Task: estimate the PET-OMat-S+D3(BJ) (machine-learned potential) result for an ultrathin sheet of ordered Bi₂Se₂.₅Te₀.₅ (C2/m) (1-layer slab).
Answer: formation enthalpy -0.28 eV atom⁻¹

As measured, Si (Fd-3m) has a band gap of 1.14 eV (undoped).
Q: What does DFT (PBE) give for substitutional As (As(Si)) in Si-I (1 of 32 replaced)?
A: The theoretical largest Eg near the Fermi energy is 0.493 eV and the theoretical gap between the highest occupied and lowest unoccupied levels is 0.000 eV.

In experiments on Au3K3Sb2 (R-3m), the volume is 29.83 Å³/atom (diffraction).
Task: estimate the DFT (PBEsol) result for Au₃K₃Sb₂ (R3̄m).
Answer: volume 29.5 A^3/atom

Q: What does DFT (PBE) give for the (0001) surface of Ni2In3 (P-3m1) (15.9 Å film) (remark: doubtful: it includes the strain energy of another functional's geometry)?
A: The surface energy γ is 1.10 J m⁻².

Q: What does DFT (PBEsol) give for the (100) surface plane of ZrBa₂S₄ (I4/mmm) (slab thickness = 4.9 Å)?
A: The ionisation energy is 4.80 eV.

Q: What does rev-vdW-DF2 give for a neutral W vacancy in 2H-WS2 (P63/mmc) (24-atom cell, S-rich)?
A: The ΔEf is 3.31 eV.

Task: estimate the MACE-MPA-0 (machine-learned potential) result for a neutral Sc vacancy (site 2 of 2) in LaGaSc2O6 (R3) (40-atom cell, from the pure elements).
Answer: ΔEf 11.29 eV

Q: What does SevenNet-l3i5 (machine-learned potential) give for the (11-20) surface of Co2NiSi6 (P-3m1) (5.6 Å film)?
A: The surface energy γ is 1.56 J m⁻².

Q: What does DFT (PBE) give for B2 CoAl (Pm-3m)?
A: The electronic DOS in a window of about ±0.4 eV centered on the Fermi energy is 0.447 states/eV per atom.

Q: What does PET-MAD-S 1.6 (machine-learned potential) give for a neutral Mg vacancy in Ba2Mg (I4/mcm) (24-atom cell, Ba-rich)?
A: The ΔEf is 0.27 eV.

Q: What does PET-OMAD-S (machine-learned potential) give for the (100) surface plane of In₃As₂Sb (I4̄m2) (slab thickness = 4.4 Å)?
A: The surface energy γ is 0.42 J m⁻².

Task: estimate the DFT (PBE) result for Hg₂As₃I (C2/c).
Answer: lowest ω_opt(Γ) (< 0 if imaginary) 25.16 cm^-1

Task: estimate the DFT (PBE) result for Cl replacing O (Cl(O)) (6-fold site) in ordered Ba₀.₅Sr₀.₅TiO₃ (R3m) (x_Cl = 8.33%).
Answer: a 5.809 angstrom, lattice parameter c 14.19 angstrom, mean dopant–nearest-neighbour distance 2.456 angstrom and relative variation of the volume per atom 5.223 %

Q: What does PET-MAD-S 1.6 (machine-learned potential) give for the (100) surface plane of NiTiSi₂ (Pmn2₁) (slab thickness = 5.7 Å)?
A: The surface energy γ is 1.61 J m⁻².

Q: What does DFT (PBEsol) give for a neutral Al interstitial (Alᵢ) in rhombohedral AlF₃ (F-rich limit, 32-atom supercell)?
A: The ΔEf is 20.94 eV.

Task: estimate the PET-OMAD-S (machine-learned potential) result for GeSc₂Se₂S₂ (Imm2).
Answer: Γ-point frequency of the computational cell's topmost phonon branch 298.0 cm^-1 and E_mix (ref. GeSc₂Se₄ and GeSc₂S₄, both I4̄m2) 12.27 meV atom⁻¹